First-principles data

With PBE, we obtain for Y$_{5}$Sn$_{3}$ (space group P6$_{3}$/mcm, no. 193) a formation energy from the elements of -0.78 eV per atom. When it is measured, the formation enthalpy is -582.4 kJ/mol (calorimetry).
With PBEsol, we obtain for SrCa$_{2}$SnS$_{4}$ (space group P2/m, no. 10) a formation energy from the elements of -1.74 eV per atom.
With HSE06, we obtain for cobaltous oxide (CoO) (space group P6$_{3}$/mmc, no. 194) a mean atomic volume of 9.6 Å^3/atom. Experiment gives CoO (Fm-3m) a volume of 9.68 Å³/atom (diffraction).
Calculations on KZnP (space group P6$_{3}$/mmc, no. 194) with PBE yield a mass density of 3.01 g/cc, a decomposition energy ΔE$_{d}$ (compound minus competing phases) of -96 meV per atom and an energy of cohesion of 2.30 eV per atom.
Calculations on Gd$_{2}$Mo$_{2}$C$_{3}$ (space group C2/m, no. 12) with r²SCAN yield a total magnetic moment per atom of 0.00 μB per atom.
Calculations on Ba$_{2}$Mg$_{3}$CdAs$_{4}$ (space group C222, no. 21) with r2SCAN+rVV10 yield a formation energy from the elements of -1.03 eV per atom.
With r2SCAN+rVV10, we obtain for ScVCO$_{2}$ (space group P3m1, no. 156) a mean atomic volume of 11.0 Å^3/atom.
With HSE06, we obtain for KAgAu$_{2}$Se$_{2}$ (space group P3$_{1}$21, no. 152) a total magnetic moment per atom of 0.00 μB per atom.
Calculations on RuPdAl2 (space group Fm-3m) with r²SCAN yield a mass density of 8.02 g/cc, an energy of cohesion of 5.24 eV per atom and a density of states at the Fermi energy of 0.36 per eV per atom.
Calculations on La$_{2}$Lu$_{2}$Ni$_{3}$O$_{9}$ (space group C2/m, no. 12) with r²SCAN yield a mass density of 7.93 g/cc and an energy of cohesion of 6.18 eV per atom.
Calculations on K$_{2}$LiScP$_{2}$ (space group Ibam, no. 72) with DD-r2SCANH yield a theoretical energy band gap of 2.58 eV.
With HSE06, we obtain for PtAs2 (space group Pa-3) a theoretical direct gap E$_{g}$^dir of 1.47 eV.